Computed values

r2SCAN gives TiRh<sub>5</sub>Ga<sub>4</sub> (P4/mmm) a formation energy of -0.76 eV/atom.
r²SCAN+rVV10 predicts that Fr<sub>2</sub>NaLaAt<sub>6</sub> (Fm-3m) has a formation energy of -1.45 eV/atom.
r2SCAN predicts that GaZrF<sub>5</sub> (P2<sub>1</sub>/c) has a formation energy of -3.35 eV/atom.
r2SCAN gives BiCd<sub>2</sub>PaO<sub>6</sub> (R3) a formation energy of -2.14 eV/atom.
r2SCAN gives CrRh<sub>4</sub>Zn<sub>3</sub> (Pmmm) a formation energy of -0.37 eV/atom.
r2SCAN gives Sc<sub>5</sub>RuZn<sub>4</sub> (P4/mmm) a formation energy of -0.47 eV/atom.
r2SCAN gives YbPdZn (Pnma) a formation energy of -0.73 eV/atom.
r2SCAN predicts that B2 ZrCo (Pm-3m) has a formation energy of -0.32 eV/atom. When it is measured, the formation enthalpy is -71.6 kJ/mol (298 K, direct synthesis calorimetry).
r²SCAN+U gives Ca<sub>5</sub>CuO<sub>6</sub> (C2/m) a formation energy of -2.81 eV/atom.
r2SCAN gives BaSr<sub>2</sub>Pt<sub>9</sub> (R-3m) a formation energy of -0.77 eV/atom.
r2SCAN gives MgAg<sub>2</sub>Ga<sub>5</sub> (Pbam) a formation energy of 0.04 eV/atom.
r2SCAN predicts that Os<sub>3</sub>Sn<sub>7</sub> (Im-3m) has a formation energy of 0.05 eV/atom.
r2SCAN predicts that La<sub>5</sub>CoSi<sub>2</sub> (Pbam) has a formation energy of -0.48 eV/atom.
r2SCAN gives Ca3Ga3Ge3O14 (P321) a formation energy of -2.28 eV/atom.
r²SCAN+rVV10 predicts that Ni<sub>5</sub>GaTe<sub>2</sub> (I4/mmm) has a formation energy of -0.28 eV/atom.
r2SCAN predicts that Ca<sub>8</sub>MgPt<sub>2</sub> (C2/m) has a formation energy of -0.45 eV/atom.